Calculated properties

Crystal  Symmetry  Theory  Remark  Volume [Å³ per atom]  measured
Co$_6$VMn$_2$Ge$_3$  Immm, No. 71  SevenNet-0 (machine-learned potential)  -  11.9  -
GaInTe$_3$  C2, No. 5  DFT-PBEsol  -  33.1  -
Ag$_2$Zr$_2$Si$_3$Ge  P$\bar{4}$m2, No. 115  PET-OMAD-S (machine-learned potential)  -  16.8  -
K$_2$Rb$_4$AsP  C2/m, No. 12  DFT-PBEsol  -  38.5  -
Ac4Cu4O4SeS3  I4mm  DFT-PBEsol  -  17.8  -
InTl$_3$Sc$_4$Se$_8$  R$\bar{3}$m, No. 166  r2SCANh+SOC  -  25.9  -
BaPtTe  P63/mmc  DFT-r2SCAN  -  29.2  -
Co$_3$ReCu$_2$Si$_3$  Amm2, No. 38  DFT-PBEsol  doubtful: the cell isn't fully relaxed  11.4  -
Al$_8$RuCo$_3$Ta$_2$Ti$_2$  Fmm2, No. 42  DFT-PBEsol  -  14.6  -
ZnSiO$_3$  Pnma, No. 62  DFT-PBEsol  -  8.3  ZnSiO3 (C2/c): volume 11.05 Å³/atom (diffraction)
Ni$_3$Sc$_2$Si  P6$_3$/mmc, No. 194  DFT-PBEsol  -  13.4  -
SiO2  P6322  rigid-ion Morse (force field)  doubtful  17.0  SiO2 (P3121): volume 12.58 Å³/atom (diffraction)
Co5Pt4Ni4  I4/m  EAM (force field)  -  11.9  -
Cd$_5$ZnSe$_3$TeS$_2$  Pm, No. 6  Stillinger-Weber (force field)  -  26.8  -
Mn$_2$CaSb$_2$  P$\bar{3}$m1, No. 164  DFT-PBEsol  not the ground state  22.9  -
Cs$_3$HSe$_2$O$_8$ phase III  -  MACE-MPA-0 (machine-learned potential)  -  20.8  Cs3HSe2O8 (P21/m): volume 18.91 Å³/atom (diffraction)